First-principles data

Calculations on AgCuMgSnTe4 (space group I-4) (+2% uniaxial strain along [001], other dimensions held) with GW (G0W0@HSE06) yield a theoretical Eg (direct) of 0.825 eV. Calculations on ordered In₀.₂Ga₀.₂Al₀.₆Sb (space group R3m) with hybrid DFT (HSE06) yield a theoretical band gap Eg of 0.80 eV. With TASK, we obtain for LaLuCu2O2Se2 (space group P4mm) a hole effective mass mh* harmonically averaged over directions of 0.759 m₀. Calculations on strontium calcium oxide (SrCa₂O₃) (space group P-3m1) (at 2 gigapascals) with DFT-PBEsol yield a cell volume per atom of 14.4 Å³ per atom. Calculations on V₃Mo₂Rh intermetallic (space group P4/mmm) with PET-OMAD-S (machine-learned potential) yield a GH of 64.67 GPa, an isotropic Young's modulus in the Voigt–Reuss–Hill (VRH) scheme of 176.8 GPa, an elastic modulus C11 of 322.3 GPa, an elastic modulus C12 of 190.8 GPa, an elastic modulus C13 of 148.9 GPa and an elastic modulus C33 of 368.9 GPa. Calculations on TlNaCdO2 (space group C2/m) with MACE-MPA-0 (machine-learned potential) (remark: doubtful: the cell is unstable against strain in DFT) yield a bulk elastic modulus of 28 GPa. Calculations on ordered Hf₀.₅Ti₀.₅VGe (space group I4mm) with hybrid DFT (HSE06) yield a cell volume per atom of 15.6 Å³ per atom. Calculations on MgAu₂Sn intermetallic (space group P4/mmm) with SevenNet-l3i5 (machine-learned potential) yield a cell volume per atom of 20.0 Å³ per atom. With DFT (r2SCAN), we obtain for ordered SnS₀.₂₅Se₀.₅Te₀.₂₅ (space group R3m) a cell volume per atom of 28.3 Å³ per atom. Calculations on Hf₂RhZn intermetallic (space group Fm-3m) with hybrid DFT (HSE06) yield a softest optical mode frequency at q = 0 (negative if unstable) of 59.23 1/cm. Calculations on RuSn₂ intermetallic (space group I4/mcm) (-1% biaxial strain parallel to (110)) with DFT (r2SCAN) (remark: without LO-TO splitting) yield an ω_max(Γ) of 238 1/cm. With r2SCAN+rVV10, we obtain for CaPbCdO₂ICl (space group Cm) a cell volume per atom of 22.7 Å³ per atom. Calculations on Rb₂SCl₆ (space group Fm-3m) (uniaxial strain ∥ [111]: +0.5%) with DFT-PBEsol yield a softest optical mode frequency at q = 0 (negative if unstable) of 52.80 1/cm, an average high-frequency dielectric constant of 3.724, an orientationally averaged refractive index in the long-wavelength limit of 1.930 and an optical birefringence (extraordinary minus ordinary) of -0.006. With PBEsol+D3(BJ), we obtain for nitrogen (space group P4₂/mnm) (at 3 gigapascals) a cell volume per atom of 14.5 Å³ per atom. Calculations on BaAu₂Sn₂ intermetallic (space group I4/mmm) with hybrid DFT (HSE06) (remark: without LO-TO splitting) yield an ω_max(Γ) of 135 1/cm. With DFT-PBEsol, we obtain for Co₄SbAs₃S₄ (space group P1) an electron effective mass m* of 2.52 m₀. Calculations on CoFePt₂ intermetallic (space group I-4m2) with hybrid DFT (HSE06) (remark: not the ground state) yield a ΔEf of -0.41 eV atom⁻¹. With SOGGA, we obtain for chromium monocarbide (space group Fm-3m) (+1.6% biaxial strain parallel to (110)) a net spin moment of 0.38 μB/atom. As measured, Ir (Fm-3m) has a volume of 14.15 Å³/atom (diffraction). With DFT-PBEsol, we obtain for iridium a cell volume per atom of 14.1 Å³ per atom. Calculations on ordered PtAl₀.₂₅Ga₀.₇₅Ge (space group P-43m) with PET-MAD-S 1.6 (machine-learned potential) yield a bulk elastic modulus of 114 GPa. Calculations on Y₂SH₄ (space group R-3m) with DFT (LDA) yield a cell volume per atom of 11.2 Å³ per atom. Calculations on ZnY2ScN (space group P4/mmm) with DFT (r2SCAN) yield a density ρ of 5.002 g/cc, a ⟨dNN⟩ of 2.480 angstrom, an a-axis lattice constant of 4.796 angstrom, a lattice parameter c of 4.361 angstrom and a Zn-site bond length averaged over the 12 nearest neighbours of 3.291 angstrom. With r2SCAN+rVV10+SOC, we obtain for La2Cu2Sn (space group Immm) a theoretical band gap Eg of 0.00 eV. Measurements on unstrained CdSe (sphalerite, F-43m) find a band gap of 1.7 eV (300 K, direct). With GLLB-SC, we obtain for zinc blende cadmium selenide (uniaxial strain ∥ [111]: -2.4%) a theoretical band gap Eg of 1.29 eV.